Q: What does DFT (PBE) give for KIn(TeO3)2 in Pnma, no. 62?
A: The unit-cell parameter a is 13.578 Å, the lattice parameter b is 5.905 Å and the unit cell dimension c is 8.692 Å.
As measured, it has a = 13.304, b = 5.834, c = 8.251 Å (298 K, diffraction, on the paper's own axes).

Q: What does r²SCAN+rVV10 give for Cd12Ge17B8O58 in P-4, no. 81?
A: The unit-cell parameter a is 14.915 Å and the unit cell dimension c is 4.689 Å.
In experiments on it, a = 14.928, c = 4.697 Å (293 K, diffraction).

Task: estimate the r²SCAN+D3 result for KF in Fm-3m.
Answer: unit-cell parameter a 5.284 Å
As measured, it has a = 5.34 Å (298 K).

Task: estimate the SCAN result for K2PdSe10 in Pbam, no. 55.
Answer: unit-cell parameter a 8.390 Å, lattice parameter b 16.604 Å and unit cell dimension c 11.152 Å

Q: What does r²SCAN+rVV10 give for tetragonal SrC2 in I4/mmm, no. 139?
A: The unit-cell parameter a is 4.077 Å and the unit cell dimension c is 6.788 Å.
In experiments on it, a = 4.11 Å.

Q: What does vdW-DF-cx give for hcp Ru in P63/mmc, no. 194?
A: The unit-cell parameter a is 2.696 Å and the unit cell dimension c is 4.255 Å.
Experiment gives it a = 2.71 Å (hcp).

Task: estimate the vdW-DF2 result for antifluorite Li2Se.
Answer: unit-cell parameter a 6.087 Å
Experimentally, it has a = 6.002 Å (antifluorite).

Q: What does LAK give for alpha-Fe2SiO4?
A: The unit-cell parameter a is 10.576 Å, the lattice parameter b is 6.106 Å and the unit cell dimension c is 4.843 Å.
Experimentally, Fe2SiO4 (Pnma) has a = 10.479, b = 6.087, c = 4.819 Å (diffraction, on the paper's own axes).

Q: What does MS2 give for Na2In2SiS6 in Cc, no. 9?
A: The unit-cell parameter a is 12.002 Å, the lattice parameter b is 7.896 Å, the unit cell dimension c is 12.295 Å and the lattice angle β is 108.09 deg.

Q: What does r²SCAN+rVV10 give for Li2In2GeS6 in Cc, no. 9?
A: The unit-cell parameter a is 12.209 Å, the lattice parameter b is 7.078 Å, the unit cell dimension c is 12.166 Å and the lattice angle β is 110.27 deg.
In experiments on it, a = 12.165, b = 7.084, c = 12.131 Å (single crystal, 296 K, single-crystal diffraction, on the paper's own axes).

Task: estimate the B3LYP result for defect chalcopyrite HgGa2Se4.
Answer: unit-cell parameter a 5.947 Å and unit cell dimension c 11.101 Å
When HgGa2Se4 (I-4) is measured, a = 5.715, c = 10.78 Å (defect chalcopyrite, 298 K).

Task: estimate the DFT (PBEsol) result for Tl3AsS4 in Pnma.
Answer: unit-cell parameter a 8.820 Å, lattice parameter b 10.676 Å and unit cell dimension c 9.035 Å
In the lab, it shows a = 8.894, b = 10.855, c = 9.079 Å (diffraction, on the paper's own axes).

Q: What does SCAN give for pyrochlore Sn2Ta2O7?
A: The unit-cell parameter a is 10.607 Å.
Experiment gives Sn2Ta2O7 (Fd-3m) a = 10.47 Å (diffraction).

Q: What does PBE0 give for Hg3AsS4Br in P63mc, no. 186?
A: The unit-cell parameter a is 7.490 Å and the unit cell dimension c is 10.066 Å.
In experiments on it, a = 7.43, c = 9.364 Å (hexagonal).

Q: What does OFR2 give for spinel CdCr2S4 in Fd-3m?
A: The unit-cell parameter a is 10.206 Å.
When it is measured, a = 10.21 Å (spinel).

Q: What does DFT (PBE) give for delafossite CuFeO2 in R-3m, no. 166?
A: The unit-cell parameter a is 3.060 Å and the unit cell dimension c is 17.177 Å.
When it is measured, a = 3.036, c = 17.162 Å (3-layer polytype, powder, XRD).

Task: estimate the r2SCAN meta-GGA result for TaCl3 in C2/m, no. 12.
Answer: unit-cell parameter a 6.202 Å, lattice parameter b 9.874 Å, unit cell dimension c 6.625 Å and lattice angle β 105.71 deg

Task: estimate the HSEsol result for Cu2MnAl Heusler alloy in Fm-3m, no. 225.
Answer: unit-cell parameter a 5.945 Å
When it is measured, a = 5.912 Å (cubic).

Q: What does r²SCANh give for rock-salt ThN in Fm-3m, no. 225?
A: The unit-cell parameter a is 5.161 Å.
In the lab, it shows a = 5.159 Å (fcc).

Q: What does MS2 give for Fe2As in P4/nmm, no. 129?
A: The unit-cell parameter a is 3.521 Å and the unit cell dimension c is 6.117 Å.
Measurements on Fe2As (P4/nmm) find a = 3.63, c = 5.98 Å (C38).

Q: What does PBE0 give for Na2CdGe2S6 in Cc?
A: The unit-cell parameter a is 7.436 Å, the lattice parameter b is 12.708 Å, the unit cell dimension c is 11.678 Å and the lattice angle β is 98.94 deg.

Q: What does vdW-DF-cx give for omeiite (OsAs2) in Pnnm?
A: The unit-cell parameter a is 5.433 Å, the lattice parameter b is 6.204 Å and the unit cell dimension c is 3.017 Å.
Measurements on OsAs2 (Pnnm) find a = 5.412, b = 6.19, c = 3.013 Å (diffraction, on the paper's own axes).

Task: estimate the r2SCAN meta-GGA result for Ca3WO6 in P21/c.
Answer: unit-cell parameter a 5.527 Å, lattice parameter b 5.814 Å, unit cell dimension c 9.693 Å and lattice angle β 124.47 deg
When it is measured, a = 5.54, b = 5.79 Å (powder XRD, on the paper's own axes).

Q: What does PBE+D3 give for monoclinic WO3 in P21/c (remark: D3 may have made this false)?
A: The unit-cell parameter a is 7.418 Å, the lattice parameter b is 7.631 Å, the unit cell dimension c is 10.865 Å and the lattice angle β is 132.99 deg.
In experiments on it, a = 7.297, b = 7.528, c = 7.68 Å (monoclinic, powder, P21/n setting, XRD Rietveld refinement, on the paper's own axes).